TASK run on Hf₂S₅Se₃Zr₂ (Pm), neutral S on the Se site (SSe) (site 3 of 3), 24-atom supercell finished: computed widest gap near the Fermi level = 1.308 eV, computed gap between filled and empty levels = 1.308 eV
r2SCAN0 run on Be3ZnS2Se2 (Cmm2) finished: computed widest gap near the Fermi level = 4.325 eV, computed gap between filled and empty levels = 4.325 eV
HSE06 run on huanzalaite (magnesium tungstate), Y substituting for Mg (YMg), site fraction 1/4 finished: computed widest gap near the Fermi level = 3.656 eV, computed gap between filled and empty levels = 1.249 eV, net spin moment of the cell = 1 μB; vs measured: undoped MgWO4 (wolframite, P2/c): band gap = 4.06 eV (direct, optical absorption)
HSE06 run on wurtzite boron phosphide, Hg substituting for B (HgB), site fraction 1/36 finished: computed widest gap near the Fermi level = 1.067 eV, computed gap between filled and empty levels = 0.000 eV; vs measured: undoped BP (zincblende, F-43m): band gap = 2.1 eV (300 K)
r2SCAN+D3(BJ)-ATM run on Ba5Ta4O15 (P-3m1), Ru substituting for Ta (3-fold site), 1 in 4 finished: computed widest gap near the Fermi level = 1.423 eV, computed gap between filled and empty levels = 1.423 eV; vs measured: undoped Ba5Ta4O15 (P-3m1): band gap = 3.98 eV (powder, UV-vis diffuse reflectance)
optPBE-vdW run on At₆LaLi₃ (C2) finished: computed widest gap near the Fermi level = 2.594 eV, computed gap between filled and empty levels = 2.594 eV
HSE06 run on ordered Cd₀.₅Zn₀.₅Se (C2), neutral Zn vacancy (VZn) (site 1 of 3), 36-atom supercell (remark: doubtful: a hybrid seldom loses a moment, so this one has probably kept a false state from its start) finished: computed widest gap near the Fermi level = 1.688 eV, computed gap between filled and empty levels = 0.000 eV, net spin moment of the cell = 0.000 μB, largest spin moment on one atom = 0.000 μB; vs measured: undoped Cd0.5Zn0.5Se (alloy, F-43m): band gap = 2.1 eV (experimental value quoted from Adachi's 2009 compilation)
PBEsol run on Zn7SSe6 (Imm2), neutral Zn vacancy (site 4 of 4), 28-atom cell finished: computed widest gap near the Fermi level = 1.150 eV, computed gap between filled and empty levels = 0.000 eV
r2SCAN0 run on AlAs₂In₃Sb₂ (P1) finished: computed widest gap near the Fermi level = 1.502 eV, computed gap between filled and empty levels = 1.502 eV
HSE06 run on Hg₄MgS₈Zn₃ (P3m1), neutral S vacancy (VS) (site 2 of 8), 48-atom supercell finished: computed widest gap near the Fermi level = 1.163 eV, computed gap between filled and empty levels = 1.163 eV
HSE06 run on chalcopyrite ZnSnN2 (I-42d), As substituting for N, 1 in 16 finished: computed widest gap near the Fermi level = 0.473 eV, computed gap between filled and empty levels = 0.473 eV
SCAN0 run on cotunnite HfO2 (Pnma), Re substituting for Hf, 1 in 8 finished: computed widest gap near the Fermi level = 3.825 eV, computed gap between filled and empty levels = 3.825 eV, net spin moment of the cell = 3 μB, largest spin moment on one atom = 2.644 μB; vs measured: undoped HfO2 (phase not stated): band gap = 5.6 eV